According to PBEsol+SOC, Mn$_{2}$IrO$_{4}$ (space group P2/m, no. 10) (remark: doubtful: the gap is so narrow that the bands may be crossed or inverted) has a theoretical electronic band gap of 0.11 eV.
According to PBEsol, SrO2 (space group Pnma) has an atomic volume of 17.1 Å³/atom. In experiments on SrO2 (I4/mmm), the volume is 13.76 Å³/atom (diffraction).
According to r2SCAN+rVV10, MoO3-II (space group P21/m) (+4.5% shear strain between [100] and [010]) (remark: doubtful: two programs disagree under rev-vdW-DF2) has an effective mass of electrons of 1.08 m₀.
According to rev-vdW-DF2, GeSiC (space group P-3m1) (-3.6% biaxial strain in the (0001) plane, other dimensions held) has a N(E) within ~0.2 eV of E$_{F}$ of 0.169 states/eV per atom, a strain energy per atom of 43.62 meV/atom and a mean in-plane normal stress in the tension-positive convention of -13.85 GPa.
According to r2SCAN+rVV10, ScMnNi4 (space group F-43m) has a N(E) within ~0.2 eV of E$_{F}$ of 0.723 states/eV per atom, a spin polarization ratio near the Fermi energy of -64.07 % and a highest spin magnetic moment among all atomic sites of 4.009 μB.
According to LDA, Ba$_{2}$CuBr$_{6}$ (space group I4/mmm, no. 139) has a N(E) within ~0.2 eV of E$_{F}$ of 0.318 states/eV per atom.
At the r2SCAN+rVV10 level, Mg$_{4}$MnSe$_{4}$Te (space group I$\bar{4}$, no. 82) shows a magnetic moment per atom of 0.50 μB per atom.
According to SCAN, In$_{3}$N$_{2}$Sb (space group P31m, no. 157) has a N(E) within ~0.4 eV of E$_{F}$ of 0.205 states/eV per atom.
According to r2SCAN, CoGe$_{2}$ (space group Cmce, no. 64) ((100) biaxial strain, ε = +1.5%) has a lattice parameter a of 10.67 angstrom, a lattice constant b of 5.683 angstrom, a unit-cell edge length c of 5.686 angstrom, a density of 7.864 g/cm^3, a ⟨d$_{NN}$⟩ of 2.463 angstrom and a shortest bond length from Co to its first coordination sphere of 2.454 angstrom. Measurements on unstrained CoGe2 (face-centered orthorhombic) find a density of 7.5 g/cm³.
At the PET-OMat-S (machine-learned potential) level, VMoWReSe$_{8}$ (space group Pmm2, no. 25) (remark: doubtful: it includes the strain energy of another functional's geometry) shows an E$_{f}$ of -0.52 eV/atom.
According to r2SCAN+D3(BJ), C$_{20}$H$_{14}$S$_{2}$ (space group P2$_{1}$/c, no. 14) (P = 2 GPa) has an orientationally averaged effective hole mass (harmonic average) of 1.595 m₀.
According to r2SCAN+SOC, Ta$_{5}$CoRu$_{5}$Pt (space group Imm2, no. 44) has a theoretical electronic band gap of 0.00 eV.